Calculated properties

Within revTPSS, Ti3MoAl2 [P4/mmm] is found to have a volume per atom of 15.8 Å3/atom. Within r2SCAN, NiAlAsSe [#160] is found to have a volume per atom of 20.5 Å3/atom. When C22H14N2 (P21/c) at ambient pressure is measured, the volume is 9.59 Å³/atom (293 K, diffraction). C22H14N2 [P21/c] (at 1 GPa) was studied in HSE06+D3, where its volume per atom equals 8.8 Å3/atom. Within MACE-MPA-0 (machine-learned potential), ZrW2NbC4 [#12] is found to have a volume per atom of 11.3 Å3/atom. Hg2Zn3Te5 [R3m] was studied in r2SCAN, where its volume per atom equals 31.3 Å3/atom. ordered ReSi0.5Ge0.5 [#4] was studied in SevenNet-0 (machine-learned potential), where its volume per atom equals 14.5 Å3/atom. Pb4SnSe2Te3 [#166] (under biaxial strain of +0.75% in the (0001) plane) was studied in r2SCAN, where its volume per atom equals 32.4 Å3/atom. Hf3O5 [#15] was studied in r2SCAN, where its volume per atom equals 12.7 Å3/atom. Within PET-OMat-S (machine-learned potential), MgRu4Ga3 [R-3m] is found to have a volume per atom of 14.2 Å3/atom. Within PBEsol, YScO4 [#8] (under biaxial strain of -1% in the (001) plane) is found to have a volume per atom of 11.4 Å3/atom. Within PBEsol, Pb3SeTe2 [#139] (under 3 GPa) is found to have a volume per atom of 30.1 Å3/atom. Within HSE06, Ni9ZnAs2 [#123] is found to have a volume per atom of 11.1 Å3/atom. SrO4 [P2/m] was studied in PBEsol, where its volume per atom equals 14.6 Å3/atom. Within WC, SnB2O3F2 [#157] is found to have a volume per atom of 10.3 Å3/atom. Within PBEsol, Ba2CaTaO6 [#12] is found to have a volume per atom of 15.1 Å3/atom. Cs2CaMn2Te4 [#12] (under biaxial strain of +1.6% in the (010) plane) was studied in r2SCAN, where its volume per atom equals 38.2 Å3/atom. Measurements on unstrained FeB4 (Pnnm) find a volume of 7.28 Å³/atom (diffraction). orthorhombic FeB4 (under biaxial strain of -3% in the (001) plane) was studied in PBEsol, where its volume per atom equals 6.8 Å3/atom. Within CHGNet 0.3.0 (machine-learned potential), Y5LiIn4 [#123] (under 4 GPa) (remark: doubtful: it relaxed to a cell whose proportions differ from the given one's by over 8%) is found to have a volume per atom of 24.7 Å3/atom. MnScSb2 [P-3m1] was studied in PET-OMat-S (machine-learned potential), where its volume per atom equals 22.7 Å3/atom. Experimentally, Ti2Cu3 (I4/mmm) has a volume of 13.77 Å³/atom (diffraction). Within r2SCAN, Ti2Cu3 [#63] is found to have a volume per atom of 13.6 Å3/atom. In the lab, unstrained SO3 (P21/c) shows a volume of 13.78 Å³/atom (diffraction). Within r²SCAN+D3(BJ), SO3 [#14] (uniaxially strained by +1% along [001]) is found to have a volume per atom of 12.7 Å3/atom. Within sX-LDA, ordered GaTe0.5Se0.5 [#156] is found to have a volume per atom of 26.7 Å3/atom. Ir3Au [#139] was studied in r2SCAN, where its volume per atom equals 15.0 Å3/atom. C2H6Zn [#14] was studied in rVV10, where its volume per atom equals 9.7 Å3/atom. BaAgCuSe2 [Cmme] was studied in LDA, where its volume per atom equals 22.7 Å3/atom. Within PBEsol, Cs2NaNF6 [#225] (under 6 GPa) is found to have a volume per atom of 13.9 Å3/atom. In4HgTe3 [#65] was studied in PBEsol, where its volume per atom equals 28.8 Å3/atom. Within GFN1-xTB (tight binding), CSi3 [Pmmn] is found to have a volume per atom of 16.1 Å3/atom. Within PBEsol, Ni4Cu3 [#139] (under biaxial strain of -1.5% in the (001) plane) is found to have a volume per atom of 10.6 Å3/atom. MnRh5Cu2 [#139] was studied in MACE-MPA-0 (machine-learned potential), where its volume per atom equals 13.6 Å3/atom. Within PBEsol, InAlWO6 [P-31c] (+1.2% biaxial strain in the (11-20) plane) is found to have a volume per atom of 11.2 Å3/atom. Within PET-OMAD-S (machine-learned potential), InAlSe2 [I-42d] (at 2 GPa) is found to have a volume per atom of 24.7 Å3/atom.